Calculated properties

| compound | space group | system | functional | remark | result | measured |
|---|---|---|---|---|---|---|
| ThPS | P4/nmm | - | r²SCAN+rVV10 | - | crystal density 7.64 g cm⁻³; energy relative to competing phases 15 meV per atom; E_coh per atom 6.11 eV/atom; Fermi-level density of states 0.31 per eV per atom | - |
| LiNbO3-type ZnTiO₃ | R3c | pair: Ti Zn | a learned potential, in random cells that it relaxed and DFT didn't | - | MLFF-predicted energy of ordering for MLFF-relaxed structures not relaxed in DFT 40 meV per atom | - |
| monoclinic AgSbO₃ | C2/m | - | HSE | - | calculated Eg (direct) 1.74 eV; calculated band-gap energy (incl. SOC) 1.71 eV | AgSbO3 (Fd-3m): band gap 2.3 eV (powder, spectroscopic ellipsometry); AgSbO3 (phase not stated): band gap 2.3 eV |
| orthorhombic CuInSiS₄ | Cmcm | - | HSE | - | calculated Eg (direct) 0.83 eV; calculated band-gap energy (incl. SOC) 0.84 eV | - |
| Cd2SbI | I-42d | - | r²SCAN+rVV10 | - | crystal density 5.30 g cm⁻³; energy relative to competing phases 48 meV per atom; E_coh per atom 1.99 eV/atom | - |
| triclinic Ca₁₅Ti₁₅Ru₂O₄₈ | P1 | - | r²SCAN | - | bulk elastic modulus 179 GPa | - |
| cubic FrGeCl₃ | Pm3̄m | - | r²SCAN+rVV10 | - | bulk elastic modulus 33 GPa | - |
| tetragonal ScZr₂Te₂ | I4/mmm | - | r²SCAN+rVV10 | - | crystal density 6.25 g cm⁻³; E_coh per atom 5.05 eV/atom; Fermi-level density of states 0.765 per eV per atom | - |
| (110)-oriented monoclinic ZnSnSbP surface | Cc | - | r²SCAN+rVV10 | may be polar | γ_surf 0.8 J/m² | - |
| (112)-oriented orthorhombic CuAlBO₄ surface | Pnma | - | r²SCAN+U | - | γ_surf 1.3 J/m² | - |
| Mn2Rh3Bi | P-3m1 | (10-14) surface | r²SCAN | - | work function Φ 4.4 eV | - |
| LiGeSi2As3 | P63/m | - | r²SCAN+rVV10 | - | total magnetic moment per atom 0.0 μB/atom | - |
| (101̄4)-oriented rhombohedral Fe₄AlSi₃ surface | R3 | - | r²SCAN | - | γ_surf 2.2 J/m² | - |
| orthorhombic Zr₈C₅O₄ | Immm | - | r²SCAN | - | E_form -1.9 eV/atom | - |
| tetragonal Th₂CAs | I4̄2d | - | r²SCAN+rVV10 | - | V/N 21 Å³/atom | - |
| rhombohedral Pt₈Ag₁₄F | R3̄m | - | r²SCAN | - | total magnetic moment per atom 0.0 μB/atom | - |
| cubic NaAg₃HfTe₄ | P4̄3m | - | r²SCAN | - | E_form -0.6 eV/atom | - |
| monoclinic BaSrCa₅Bi₂SiO₆ | Cm | - | r²SCAN | - | crystal density 4.96 g cm⁻³; energy relative to competing phases 26 meV per atom; E_coh per atom 5.14 eV/atom | - |
| triclinic K₅Mo₄AsO₁₆ | P1̄ | - | DD-r²SCANH with spin-orbit coupling | - | lowest direct band-to-band transition energy minus band gap in DD-r2SCANH 0.02 eV | - |
| tetragonal InBAs₂ | I4̄2d | - | HSE | - | calculated Eg (direct) 1.33 eV; calculated band-gap energy (incl. SOC) 1.21 eV | - |
| AgCdBeAlS4 | I-4 | Pd on Ag's site | the study of a defect (r²SCAN+rVV10, along one configuration coordinate) | - | defect Huang-Rhys factor S 21.5; RT width of the acceptor PL band 0.42 eV | - |
| orthorhombic ScAlO₃ | Pnma | - | HSE | - | V/N 11 Å³/atom | - |
| Y2HfN3 | Immm | (010) surface | r²SCAN | - | work function Φ 1.5 eV | - |
| tetragonal Fe₂CoB₂ | P4/mbm | - | r²SCAN | - | largest atom-resolved magnetic moment 2.35 Bohr magnetons; magnetic polarization J 1.68 T; magnitude of the spin polarization at the Fermi level 45 %; lowest energy among non-FM spin configurations, referenced to FM 116 meV per magnetic atom | - |
| (011̄2)-oriented trigonal Al₃TaN₄ surface | P3m1 | - | r²SCAN | - | γ_surf 2.1 J/m² | - |
| Hf2TiW3 | P63/mmc | (11-21) surface | r²SCAN | - | γ_surf 2.9 J/m² | - |
| monoclinic LiTiTa₃N₅ | C2/m | - | r²SCAN | - | V/N 10 Å³/atom | - |
| (010)-oriented orthorhombic BaCu₂TiS₄ surface | Pbcm | - | r²SCAN+rVV10 | - | EA (semi-local DFT) 2.77 eV; semilocal IP 4.35 eV | - |
| tetragonal ordered Sn₀.₁Ge₀.₄Si₀.₅ | I4̄ | - | r²SCAN | - | bulk elastic modulus 80 GPa | - |
| tetragonal Cs₂PdI₂Cl₄ | I4/mmm | - | HSEsol | - | calculated Eg (direct) 1.93 eV; crystal density 4.40 g cm⁻³; energy relative to competing phases 3 meV per atom | - |
| rhombohedral Mg₆V₂O₉ | R3̄ | - | r²SCAN | the magnetic order is undecided | total magnetic moment per atom 0.0 μB/atom | - |
| CdGeSe2 | Pnma | - | r²SCAN | - | E_form -0.4 eV/atom | - |